First-principles data

Task: estimate the r²SCAN+rVV10 result for CaAuSb in No. 186.
Answer: crystallographic density D_x 8.14 g cm⁻³, energy relative to the most stable decomposition products -112 meV atom⁻¹, E_coh per atom 3.85 eV per atom and DOS at the Fermi level 0.02 per eV per atom

Q: What does PBEsol Born-Oppenheimer dynamics give for Tl knocked out of InSb at −0.9% strain?
A: The minimum recoil energy for displacement is 5.57 eV.

Task: estimate the r²SCAN+rVV10 result for Pd3Tl2S2 in No. 166.
Answer: average volume per atom 19.7 Å³ per atom

Q: What does r²SCAN+rVV10 give for the (110) Ba2As surface in No. 139?
A: The work function is 2.02 eV.

Task: estimate the r²SCAN result for YbPtGa in Pnma.
Answer: crystallographic density D_x 12.61 g cm⁻³, energy relative to the most stable decomposition products -59 meV atom⁻¹, E_coh per atom 4.62 eV per atom and DOS at the Fermi level 0.95 per eV per atom

Q: What does r²SCAN give for the (001) MgPt2Au surface in No. 129?
A: The surface energy γ is 1.11 J/m^2.

Task: estimate the r²SCAN result for ThOsSi3 in No. 107.
Answer: crystallographic density D_x 9.39 g cm⁻³, energy relative to the most stable decomposition products -30 meV atom⁻¹, E_coh per atom 6.30 eV per atom and DOS at the Fermi level 0.29 per eV per atom

Task: estimate the DFT code (PBEsol) result for Cu: the Cu(111) surface with 1 Cl, 2 Cu and 1 S added, structure 9f0026.
Answer: energy referenced to the starting point 0.43 eV

Q: What does the study of a defect (r²SCAN, against HSE06's band edges) give for interstitial H in NaBaSb in No. 189?
A: The formation energy of the defect with the Fermi level at mid-gap, under growth conditions that favour it is 1.25 eV.

Task: estimate the DFT code (PBEsol) result for Si: silicon with 2 Pd and 1 H added, in charge state +1, structure 787cc8.
Answer: energy referenced to the starting point 0.04 eV

Q: What does VASP (PBEsol) give for magnesium-doped InP (dopant concentration 5×10¹⁶/cm³, strain +0.6%) (remark: the next with an even envelope)?
A: The splitting ΔE to the next level is 21.3 meV.

Task: estimate the r²SCAN result for LuRhPd2 in No. 123.
Answer: average volume per atom 16.3 Å³ per atom

Q: What does r²SCAN give for LuIrGa in No. 62?
A: The magnetic moment per atom is 0.00 μ_B/atom.

Task: estimate the vdW-DF-cx result for SrAuI in R-3m.
Answer: enthalpy of formation -1.16 eV per atom

Q: What does HSE06, with the vacuum from r²SCAN+rVV10 give for the (0001) ThNI surface in No. 166?
A: The IP_HSE06 is 6.53 eV and the E_vac − E_C (HSE06) is 3.77 eV.

Q: What does our DFT code (r²SCAN) give for the type-A NiSi2/Si interface with Co first and a doping concentration of 3 × 10²⁰ cm⁻³?
A: The Fermi level depth in the slab's bands is 0.00 eV, the decimal logarithm of the specific contact resistivity ρ_c on the n-doped semiconductor is -9.21 Ω cm² and the decimal logarithm of the specific contact resistivity ρ_c on the p-doped semiconductor is -8.48 Ω cm².

Task: estimate the r²SCAN+rVV10 result for the (100) Y4ON3 surface in No. 221.
Answer: surface energy γ 1.38 J/m^2

Q: What does r²SCAN+rVV10 give for SrCrO4 in No. 11 (ISPIN = 1)?
A: The calculated direct band gap is 2.87 eV.

Task: estimate the r²SCAN+D4 result for WOS2 in No. 20.
Answer: crystallographic density D_x 4.84 g cm⁻³ and energy relative to the most stable decomposition products 317 meV atom⁻¹

Task: estimate the r²SCAN result for ReRh2Ir in No. 194.
Answer: crystallographic density D_x 17.27 g cm⁻³, energy relative to the most stable decomposition products 77 meV atom⁻¹, E_coh per atom 6.49 eV per atom and DOS at the Fermi level 1.05 per eV per atom

Q: What does r²SCAN+rVV10 give for the (310) La4Pb surface in No. 87?
A: The surface energy γ is 0.91 J/m^2.

Task: estimate the VASP (PBEsol) result for CuInS2 grown in a hydrogen ambient (10^−2 bar, 950 °C, anion share 1, Cu share 1) with Zn at a doping level of 10^20.7 cm⁻³ and given a post-growth anneal at 400 °C (remark: hydrogen from H2 or its compound with the anion, whichever gives it the lower chemical potential).
Answer: log10 of the hole concentration in cm⁻³ 20.80, acceptor level above the valence band maximum 0.0495 eV, log10 of the compensating charge concentration in cm⁻³ 19.86, log₁₀(solubility/cm⁻³) 21.29 and μ − μ_sat -0.158 eV

Task: estimate the r²SCAN+rVV10 result for the (101) Cu2CdI4 surface in No. 121.
Answer: ionization potential (semilocal DFT) 5.34 eV and semilocal EA 3.59 eV

Q: What does r²SCAN give for CaSc3CO3 in No. 123?
A: The enthalpy of formation is -2.65 eV per atom.

Task: estimate the r²SCAN result for Na3Sc2O4F in No. 166.
Answer: average volume per atom 11.7 Å³ per atom

Q: What does r²SCAN+rVV10 give for Na2CaCl4 in No. 74?
A: The enthalpy of formation is -2.40 eV per atom.

Task: estimate the r²SCAN result for Rh2GeBi in No. 14.
Answer: enthalpy of formation -0.40 eV per atom

Q: What does r²SCAN give for NdNi2Sn2 in No. 129?
A: The average volume per atom is 19.7 Å³ per atom.
Experiment gives NdNi2Sn2 (I4/mmm) a volume of 19.69 Å³/atom (diffraction).

Task: estimate the r²SCAN result for coldwellite (Pd3Ag2S).
Answer: enthalpy of formation -0.23 eV per atom

Q: What does r²SCAN give for hcp Cd?
A: The enthalpy of formation is 0.00 eV per atom.
Measurements on Cd (α) find a formation enthalpy of -0.14 kcal/mol.

Task: estimate the B3LYP-D3(BJ) result for GeCl3(NMe2), 450 °C.
Answer: reaction energy E_rxn on the oxide substrate -0.24 eV

Q: What does r²SCAN give for PtCu in Pm-3m?
A: The enthalpy of formation is -0.12 eV per atom.